Calculations on the (11-20) facet of CdBeSeTe (P3m1, trigonal) (d_slab = 12.5 Å) with PBE0@PBE yield a calculated smallest direct gap of 2.985 eV.
As measured, BP (F-43m) has a smallest direct gap of 4.25 eV (film, photo- and electroreflectance). With DFT-PBEsol, we obtain for the (110) facet of zinc-blende boron phosphide (F-43m, cubic) (d_slab = 16.1 Å) a calculated smallest direct gap of 1.396 eV.
With HSE06@PBE, we obtain for a (110) slab of gallium arsenide (~10 Å thick, outermost As replaced by Sb) a calculated smallest direct gap of 1.183 eV.
Calculations on the (100) facet of ordered SrCaSi0.5Ge0.5 (Pmn2_1, orthorhombic) (d_slab = 4.9 Å) with DFT-PBE (remark: doubtful) yield a calculated smallest direct gap of 0.321 eV.
With BLYP, we obtain for Bi3SbS2Te4 (Cm) (remark: doubtful: the gap is so narrow that the bands may be crossed or inverted) a calculated smallest direct gap of 0.127 eV.
Experimentally, AgIn0.5Ga0.5Se2 (alloy, I-42d) has a band gap of 1.4 eV (optical transmission edge). Calculations on ordered AgIn0.5Ga0.5Se2 (I-4, tetragonal) with DFT-r2SCAN yield a calculated smallest direct gap of 0.617 eV.
With DFT (LDA), we obtain for the (11-20) facet of Ti2PtNiGe2 (R3m, rhombohedral) (d_slab = 8.1 Å) (remark: doubtful: the gap is so narrow that the bands may be crossed or inverted) a calculated smallest direct gap of 0.079 eV.
As measured, bulk KF (rocksalt, Fm-3m) has a band gap of 10.7 eV. Calculations on the (001) facet of rock-salt potassium fluoride (d_slab = 16.0 Å) with DFT-HSE06 yield a calculated smallest direct gap of 6.727 eV.
Calculations on ordered In0.5Ga0.5S (Pmn2_1, orthorhombic) with HSEsol yield a calculated smallest direct gap of 2.558 eV.
Calculations on the (11-20) facet of ordered Ga0.5Al0.5P0.5Sb0.5 (R3m, rhombohedral) (d_slab = 6.2 Å) with HSE06@PBE yield a calculated smallest direct gap of 0.755 eV.
Experimentally, bulk InS (Pnnm) has a smallest direct gap of 2.44 eV (single crystal, 300 K, optical measurements). With DFT-HSE06, we obtain for a sheet of InS (P63/mmc) (1 layer) a calculated smallest direct gap of 2.914 eV.
Calculations on a two-dimensional crystal of indium(III) bromide (C2/m, monoclinic) (1-layer) with HSE06@PBE yield a calculated smallest direct gap of 4.058 eV.
Calculations on a sheet of Mo2S2SeTe (Pm) (2 layers) with HSE06@PBE yield a calculated smallest direct gap of 1.483 eV.
With HSE06@PBE, we obtain for a two-dimensional crystal of Ge2Sb2Se5 (P-3m1, trigonal) (1-layer) a calculated smallest direct gap of 0.954 eV.
When In0.5Ga0.5N (alloy, wurtzite, P63mc) is measured, the band gap is 1.75 eV (film, 295 K, optical absorption). With HSE06@PBE, we obtain for the (11-20) facet of ordered In0.5Ga0.5N (P3m1, trigonal) (d_slab = 10.1 Å) a calculated smallest direct gap of 1.652 eV.
With RPBE, we obtain for GaAl5P2As4 (Cm) a calculated smallest direct gap of 1.800 eV.
Calculations on a two-dimensional crystal of ordered W0.5Mo0.5O3 (Pmn2_1, orthorhombic) (number of layers: 2) with HSE06@PBE yield a calculated smallest direct gap of 3.782 eV.
Calculations on the (010) surface of CdSb (Pbca) (4.1 Å film) with DFT-r2SCAN yield a calculated smallest direct gap of 1.474 eV.
With DFT-PBE, we obtain for the (110) facet of TiSnSe4 (Imma, orthorhombic) (d_slab = 10.4 Å) a calculated smallest direct gap of 0.487 eV.
Measurements on bulk SiO2 (P42/mnm) find an optical gap of 8.75 eV (single crystal, 290 K, optical absorption threshold). With HSE06@PBE, we obtain for the (10-10) facet of silica (R32, rhombohedral) (d_slab = 9.3 Å) a calculated smallest direct gap of 5.647 eV.
Calculations on the (11-20) facet of AgGaSbCl (R3m, rhombohedral) (d_slab = 8.7 Å) with PBE+rVV10L yield a calculated smallest direct gap of 1.529 eV.
Calculations on a two-dimensional crystal of rhombohedral molybdenum disulfide (number of layers: 3) with HSE06@PBE yield a calculated smallest direct gap of 2.135 eV.
With PBE+D3(BJ), we obtain for the (11-20) facet of InBP2 (R3m, rhombohedral) (d_slab = 7.2 Å) a calculated smallest direct gap of 0.761 eV.
With HSE06@PBE, we obtain for the (110) facet of ordered Sn0.5Ge0.5O2 (I4_1md, tetragonal) (d_slab = 9.4 Å) a calculated smallest direct gap of 3.059 eV.